DFT results

| formula | symmetry | theory | result | experiment |
|---|---|---|---|---|
| RbVO<sub>3</sub> | Pbcm, #57 | HSE06 | theoretical minimum direct band gap 4.72 eV; theoretical band gap with SOC 4.68 eV | band gap = 3.1 eV (powder, 295 K, diffuse reflectance) |
| CdSnO3 | Pnma | HSE06 | theoretical minimum direct band gap 2.57 eV | optical gap = 3.0 eV (at an unstated temperature) |